Simulation summary

[mBEEF] Al (aluminium) [P4132]: electronic density of states near the Fermi level (within about 0.4 eV) = 0.378 states/eV per atom
[r2SCAN] Ti3MoGa2 [P4/mmm], (1 1 0) facet, 9.0-Å-thick slab: surface energy σ = 1.97 J/m^2
[r2SCAN] Ba2CuAuO4 [P4/mmm], V_Cu^×, 32-atom supercell (remark: doubtful): electronic density of states near the Fermi level (within about 0.4 eV) = 0.551 states/eV per atom, spin polarization P close to the Fermi level = -56.25 %, total spin moment ms of the cell = 3.827 μ_B
[LAK] ordered Sn0.125Ge0.75Si0.125 [R3], Ge_Sn^×, 32-atom supercell: electronic density of states near the Fermi level (within about 0.4 eV) = 0.077 states/eV per atom
[LDA] Ti3AlC [Cmcm], N_C, substituted fraction x = 1/6 (remark: doubtful: it includes the strain energy of another functional's geometry): ΔE_sub = -3.14 eV
[PBEsol] SnPtGe [F-43m], Bi substituting for Ge, 1 in 8: electronic density of states near the Fermi level (within about 0.4 eV) = 0.445 states/eV per atom
[PBEsol] Sr2Pd3InGe4 [P-4m2], V_Sr^×, 30-atom cell, chemical potentials of the pure elements: energy of formation = 3.71 eV
[rev-vdW-DF2] ordered GaSe0.375S0.625 [Cm]: mean interatomic distance between selenium and its 3 nearest neighbouring atoms = 2.464 angstrom, mean interatomic distance between sulfur and its 3 nearest neighbouring atoms = 2.362 angstrom
[r²SCAN+rVV10] HfSn3S4Se4 [P3m1], neutral Sn vacancy (site 1 of 3), 36-atom cell: computed largest eigenvalue gap in the neighborhood of the Fermi level = 0.947 eV, computed energy gap between occupied and unoccupied states = 0.947 eV
[HSE06] SrAuAl [Pnma]: electronic density of states near the Fermi level (within about 0.4 eV) = 0.342 states/eV per atom
[HSE03] PbRuTeO6 [P312], (11-20) facet, 5.3-Å-thick slab: computed direct band gap = 1.308 eV, largest local spin magnetic moment μ_spin = 0.000 μ_B
[PET-OMat-S (machine-learned potential)] CrRh2 [I41/amd], (0 0 1) facet, 16.9-Å-thick slab: surface energy σ = 2.52 J/m^2
[OFR2] NbRhAu [I4mm], Rh_Au^×, 27-atom cell, chemical potentials of the pure elements (remark: doubtful: it includes the strain energy of another functional's geometry): energy of formation = -0.14 eV
[HSE06] TiGeO4 [C2/m]: cell length a = 10.04 angstrom, b = 3.752 angstrom, c = 7.435 angstrom, calculated density = 4.718 g/cm3, average nearest-neighbour interatomic distance = 1.890 angstrom, lattice parameter β (conventional cell) = 111.9 °
[AM05] Mg2Ni3B [R-3m], neutral B-on-Ni antisite, 24-atom cell, from the pure elements (remark: doubtful: it includes the strain energy of another functional's geometry): energy of formation = 1.03 eV
[r²SCAN+D3(BJ)] Zr3S4Te2 [P3m1], V_Zr^× (site 2 of 3), 36-atom supercell (remark: doubtful: the cell, or its vacuum, may be too small for this result): average outward breathing displacement of the defect's nearest neighbours = -0.060 angstrom, largest atomic shift in the host crystal = 0.419 angstrom
[rev-vdW-DF2] SnGeS3 [P21/c], sheet, 1 layer (remark: doubtful: two programs disagree under rev-vdW-DF2): hole effective mass (harmonic mean over directions) = 1.252 m_0
[HSE06+D3(BJ)] HfTiSe3Te [Pm]: computed energy band gap = 0.00 eV
[PBEsol] scheelite-type lutetium vanadate [I41/a], Ta_Lu, substituted fraction x = 1/4: computed largest eigenvalue gap in the neighborhood of the Fermi level = 2.014 eV, computed energy gap between occupied and unoccupied states = 0.000 eV [expt.: undoped LuVO4 (I41/amd): band gap 3.87 eV (luminescence excitation spectra)]
[SevenNet-0 (machine-learned potential)] Fe2Pt3Ni3 [Pmmm], neutral B interstitial, 32-atom cell, from the pure elements: energy of formation = 0.13 eV
[r²SCAN+D3(BJ)] cinnabar-type mercury(II) selenide, Si_Se, with 3.7% silicon: cell length a = 4.298 angstrom, c = 9.766 angstrom, mean distance between the dopant and its 2 nearest neighbours = 2.453 angstrom, per-atom volume change ΔV/V0 = -0.835 %
[HSE06] TiMo2GaC2 [P63/mmc], Ga_C^×, 48-atom cell, chemical potentials of the pure elements (remark: doubtful: it includes the strain energy of another functional's geometry): energy of formation = 4.33 eV
[HISS+SOC] BaGaGeH [P3m1], (11-20) facet, 6.5-Å-thick slab: computed direct band gap = 0.949 eV
[SOGGA] Cu8In3Sn [P3m1], V_In^× (next to 12 Cu and 4 In), 36-atom supercell: electronic density of states near the Fermi level (within about 0.4 eV) = 0.290 states/eV per atom
[MS-PBEl] TiSiC2 [P-4m2]: hole effective mass (harmonic mean over directions) = 0.770 m_0
[PET-OMat-S (machine-learned potential)] Mg8Pd2Sn3 [Cmmm], (100) surface, 8.7 Å film: surface energy σ = 0.46 J/m^2
[PBEsol] Co2PtNi [I4/mmm]: mean atomic volume = 11.7 Å³/atom
[r²SCAN+D4] CsK2Br3 [Immm], (0 1 0) facet, 6.9-Å-thick slab: E_vac − E_VBM = 6.02 eV
[PBEsol] BaAg2GeSeTe3 [P1], Br substituting for Te (site 3 of 3), 1 in 12: computed largest eigenvalue gap in the neighborhood of the Fermi level = 0.407 eV, computed energy gap between occupied and unoccupied states = 0.000 eV
[HSE06] Mg2Zn4S3Se3 [Cm], S_Se^× (next to 4 Zn), 48-atom cell, chemical potentials of the pure elements: energy of formation = -0.15 eV
[PBEsol] HfZr3Fe4Cu2 [P1]: electronic density of states near the Fermi level (within about 0.4 eV) = 1.105 states/eV per atom, alloy formation enthalpy from the C2/c parent compounds Zr2Fe2Cu and Hf2Fe2Cu = 0.410 meV atom⁻¹
[r2SCAN] CsLiTeCl6 [P312], (11-20) facet, 6.6-Å-thick slab: EA = 4.88 eV